First-principles data

T′-La2PdO4; r2SCAN; volume 14.9 Å³ per atom; vs expt.: volume 14.82 Å³/atom (diffraction)
KBi4Cu3W8O32 (space group P-1); HSE06; volume 13.7 Å³ per atom
C14 LuTc2; r2SCAN+rVV10; bulk modulus 195 GPa
MgSb2Se4 (space group Cmc21); r2SCAN+rVV10; volume 26.9 Å³ per atom
barium cobalt oxide Ba2CoO4 (space group Pnma, no. 62), ion: Cu, by: interstitial, directions: 1; a learned potential (on structures that it relaxed and DFT didn't); migration barrier for interstitial Cu along the easiest path, by a learned potential 0.903 eV
K2HfO3 (space group P63/mcm); r2SCAN; bulk modulus 86 GPa
Th2CI3 (space group Pbcn, no. 60); r2SCAN+D4 (remark: the magnetic order is undecided); largest atomic moment 0.09 μB; magnetisation 0.05 T
potassium neodymium oxide KNdO2 (space group R-3m, no. 166); r2SCAN; bulk modulus 78 GPa
Li2Sr2Ni15 (space group R-3m), (01-12) surface; r2SCAN; surface energy 1.60 J/m²
realgar (tetraarsenic tetrasulfide); r2SCAN+rVV10; volume 25.0 Å³ per atom; vs expt.: volume 24.96 Å³/atom (293 K, diffraction)
CaSiF6 (calcium hexafluorosilicate) (space group R-3, no. 148), (01-12)-oriented surface; r2SCAN; surface energy 0.41 J/m²
bismuth magnesium chromium oxide Bi15Mg32CrO72 (space group P3, no. 143); r2SCAN (remark: the magnetic order is undecided); largest atomic moment 0.95 μB; magnetisation 0.01 T
δ-tungsten mononitride (10-10) surface (space group P-6m2, no. 187), slab: large; r2SCAN; adsorption energy of H2O by r2SCAN -0.69 eV; adsorption energy of NH3 by r2SCAN -1.04 eV; adsorption energy of H2O less that of NH3 by r2SCAN 0.35 eV
LiCu3 intermetallic (space group Cmmm, no. 65), (021)-oriented surface; the study of adsorption in HSE06 (starting from r2SCAN's structures); adsorption energy of COOH by HSE06 -1.24 eV; adsorption energy of HCOO by HSE06 -2.12 eV; adsorption energy of COOH less that of HCOO by HSE06 0.874 eV
CaSnO3 (space group Pnma); r2SCAN+rVV10; density 5.60 g/cm³; energy above competing phases -31 meV/atom; cohesive energy 5.42 eV/atom; vs expt.: density 5.572 g/cm³ (perovskite type, X-ray cell volume)
Cs2ZrTe3O12 (space group R-3m, no. 166); r2SCAN+rVV10; formation energy -1.85 eV per atom
ordered Mg0.5Hg0.5SiP2 (101) surface (space group I-4, no. 82); r2SCAN; surface energy 0.85 J/m²
potassium silver telluride KAg2Te2 (space group P2_1/m, no. 11), (10-1)-oriented surface; r2SCAN+rVV10; work function 3.89 eV
Cu2MgGeTe3S (space group Cm), (001) surface; HSE06, as a correction to r2SCAN+rVV10; ionisation energy by HSE06 5.10 eV; electron affinity by HSE06 3.91 eV
Ag2GeTeS2 (space group Cc, no. 9); r2SCAN; volume 25.2 Å³ per atom
yttrium carbide Y3C2 (space group P-3m1, no. 164); r2SCAN; formation energy -0.42 eV per atom
Al2SiTe (space group I-42d), (102) surface; r2SCAN+rVV10; surface energy 0.88 J/m²
barium magnesium oxide BaMgO2 (space group P3_121, no. 152), interstitial H atom; the study of a defect in DD-RSH-CAM (with r2SCAN's lattice and size correction); defect's donor level by DD-RSH-CAM, below the conduction-band bottom 1.98 eV; defect's acceptor level by DD-RSH-CAM, above the valence-band top 4.39 eV; defect's deepest level by DD-RSH-CAM, from the nearer band edge 1.98 eV; formation energy of interstitial H⁺ at the valence-band top, from H2 gas, by DD-RSH-CAM -3.04 eV
potassium tin telluride K2SnTe3 (space group Cmce, no. 64), (010)-oriented surface; r2SCAN+rVV10; surface energy 0.30 J/m²
Y7Mn8SiTe8O48 (space group P1, no. 1); r2SCAN+U; density 5.43 g/cm³; energy above competing phases 53 meV/atom
thallium bismuth oxide TlBiO3 (space group R3c, no. 161); rev-vdW-DF2; density 9.75 g/cm³; energy above competing phases 18 meV/atom
Y3In5 (space group Cmcm), (112) surface; r2SCAN; surface energy 0.99 J/m²
lutetium lead carbide Lu4Pb2C (space group I4/mmm, no. 139); r2SCAN; shear modulus 50 GPa; Young's modulus 122 GPa
TiCoGa5 intermetallic (space group P4/mmm, no. 123), (112)-oriented surface; r2SCAN (remark: on (112), C next to Ga, O to Ga and Ti); barrier to splitting gaseous CO2 in r2SCAN 0.348 eV
Hf2CS MAX phase (0001) surface; r2SCAN (remark: on (0001), with the saddle 0.94 eV below the gas); barrier to splitting gaseous H2O in r2SCAN 0.00 eV
AgSn2Se3 (space group Immm), (103) surface; r2SCAN+rVV10; work function 4.70 eV
ordered Ga2Te2.5S0.5 (space group Pmm2, no. 25); r2SCAN+rVV10; calculated band gap 0.62 eV